1. MgTa2O6 (magnesium tantalate) (P321), compare: structure: DFT (LDA) calculated Kohn–Sham gap in the local-density approximation (LDA) 3.58 eV [observed: MgTa2O6 (P42/mnm): optical gap 4.28 eV (at an unstated temperature, from the absorption edge in transmission, on a single crystal)]
2. Ta6In3C4 (P-6m2), compare: mixture: DFT (LDA) calculated Kohn–Sham gap in the local-density approximation (LDA) 0.00 eV
3. CsBe2ScAl6V2O18 (R-3m), compare: mixture: DFT (LDA) calculated Kohn–Sham gap in the local-density approximation (LDA) 2.76 eV
4. Cr17FeSi36 (P4/mmm), compare: mixture: DFT (LDA) calculated Kohn–Sham gap in the local-density approximation (LDA) 0.00 eV
5. CaTaN2 (Fd-3m), compare: mixture: DFT (LDA) calculated Kohn–Sham gap in the local-density approximation (LDA) 0.00 eV
6. Al3O4(OH) (Cc), compare: mixture: DFT (LDA) calculated Kohn–Sham gap in the local-density approximation (LDA) 6.24 eV
7. Nb4MnAlSi2 (I4/mcm), compare: mixture: DFT (LDA) calculated Kohn–Sham gap in the local-density approximation (LDA) 0.00 eV